## Ba4PI4Br (C2/m, monoclinic), +0.8% biaxial strain in the (100) plane
PET-OMat-S (machine-learned potential) results
energy relative to the unstrained cell: 0.581 meV/atom
mean in-plane stress, positive in tension: 0.236 GPa

## 2H-silicon carbide (P63mc, hexagonal), +1.5% shear strain between [1-100] and [11-20]
DFT (r2SCAN) results
energy relative to the unstrained cell: 1.549 meV/atom
shear stress: 3.201 GPa

## KTaO3 (Pm-3m), +1.2% shear strain between [001] and [110]
rev-vdW-DF2 results
lowest optical phonon at the zone centre (negative if imaginary): 76.57 cm⁻¹

## wurtzite gallium phosphide, at 0.5 GPa
evGW0@PBEsol results
theoretical band gap: 2.3 eV
expt.: GaP (P63mc): band gap = 2.19 eV (nanostructure, film, 10 K, photoluminescence excitation)

## MgSn3O4 (I4mm)
r2SCAN+rVV10 results
volume: 17 Å³/atom

## sodium iodate (NaIO3) (R3m, rhombohedral)
DFT (LDA) results
volume: 16 Å³/atom
expt.: NaIO3 (Pna21): volume = 14.94 Å³/atom (diffraction)

## HgNa3F6 (R3, rhombohedral), at 16 GPa
HSE12s results
volume: 11 Å³/atom

## BiCd2ScO6 (R3, rhombohedral)
DFT (LDA) results
remark: doubtful
mean electronic relative permittivity: 5.760
long-wavelength refractive index (mean over directions): 2.400

## TiSiC2 (R3m, rhombohedral)
hybrid DFT (HSE06) results
lowest optical phonon at the zone centre (negative if imaginary): 79.63 cm⁻¹

## CaSr2O2ClBr (I4mm, tetragonal)
PBEsol+D3 results
formation energy: -2.9 eV/atom

## Ga2PSb (Cm, monoclinic)
DFT-PBEsol results
lowest optical phonon at the zone centre (negative if imaginary): 44.73 cm⁻¹

## MoSSe (P21/m, monoclinic), on the lattice of SnSSe
PBEsol+SOC results
largest spin moment on one atom: 0.302 μB
largest orbital moment on one atom, in size: 0.021 μB

## ZnAg3La2 (Cm, monoclinic)
DFT (r2SCAN) results
density of states within about 0.2 eV of the Fermi level: 0.759 states/eV per atom
Drude plasma energy (mean over directions): 3.669 eV
resistivity times mean free path, ρλ (mean over directions): 16.07 10⁻¹⁶ Ω m²

## MoCoRh5In (Pmmm)
DFT (r2SCAN) results
density of states within about 0.2 eV of the Fermi level: 0.781 states/eV per atom
spin polarisation near the Fermi level: 3.79 %
largest spin moment on one atom: 1.997 μB

## Nb2Pd (I4/mcm)
DFT (LDA) results
remark: doubtful: the average over energy may be far from the value at the Fermi level itself, and can even change the other way
density of states within about 0.2 eV of the Fermi level: 1.139 states/eV per atom

## Sc3Ru2Ga (P4/mmm)
r2SCAN+D3(BJ) results
volume: 17 Å³/atom

## Zn2Ca2OSe2F2 (I4/mmm, tetragonal)
DFT (r2SCAN) results
formation energy: -2.3 eV/atom

## Mo2TiSi2C5 (P3m1, trigonal)
DFT (r2SCAN) results
volume: 12 Å³/atom

## Sr2Cr3As2O2 (I-4m2), at 12 GPa
LDA+U results
density of states within about 0.2 eV of the Fermi level: 0.249 states/eV per atom
spin polarisation near the Fermi level: 0.32 %
largest spin moment on one atom: 3.711 μB
expt.: Sr2Cr3As2O2 (I4/mmm) at ambient pressure: ordered moment = 2.19 μB (for Cr, 4 K, neutron powder diffraction)

## RhPS (P213, cubic)
r2SCAN-L results
volume: 15 Å³/atom

## strontium oxide (SrO) (F-43m, cubic), on the lattice of BaO
hybrid DFT (HSE06) results
theoretical band gap: 3.2 eV
expt.: unstrained SrO (phase not stated): band gap = 5.7 eV (indirect, approximate)

## Ni3Au4 (I4/mmm, tetragonal)
EAM (force field) results
elastic constant C44: 62.79 GPa
Poisson's ratio (Hill average): 0.399
longitudinal speed of sound in a polycrystal: 3.466 km/s
transverse speed of sound in a polycrystal: 1.421 km/s
elastic Debye temperature: 196.5 K

## omega-phase niobium, +1.5% uniaxial strain along [1-100]
r2SCAN+rVV10 results
theoretical band gap: 0.0 eV
expt.: unstrained Nb (Im-3m): band gap = 0 eV (a metal, no gap)

## PtNi5Cr2 (I4/mmm, tetragonal)
PBEsol+DMFT results
largest lasting moment of a d shell in the paramagnet: 3.029 μB
largest instantaneous moment of a d shell: 3.424 μB

## NbTiSe4 (P2/m, monoclinic)
GFN1-xTB (tight binding) results
remark: doubtful: it relaxed to a cell whose proportions differ from the given one's by over 8%
lowest optical phonon at the zone centre (negative if imaginary): 64.12 cm⁻¹

## VTiHfN3 (P3m1, trigonal)
DFT (r2SCAN) results
formation energy: -1.6 eV/atom

## ZrSi2 (Cmcm)
HISS results
volume: 16 Å³/atom
expt.: volume = 16.79 Å³/atom (diffraction)

## In5P2As3 (Cm, monoclinic), at 6 GPa
DFT (r2SCAN) results
theoretical band gap: 0.9 eV
expt.: In5P2As3 (alloy, F-43m): band gap = 0.79 eV (film, 77 K, photoluminescence)

## MgCu2In2S5 (Cm), +4.5% biaxial strain in the (010) plane
DFT-PBEsol results
volume: 22 Å³/atom

## Bi2Sb4O8Te (P-1, triclinic)
DFT (r2SCAN) results
remark: doubtful: two programs disagree under PBEsol
hole mass (harmonic mean over directions): 0.865 m_e

## ZnLa2Mg (P4/mmm, tetragonal)
MACE-MPA-0 (machine-learned potential) results
volume: 29 Å³/atom

## CaSrSe4 (C2, monoclinic)
AM05 results
energy of mixing from SrSe2 and CaSe2 in the C2/c structure: 1.200 meV/atom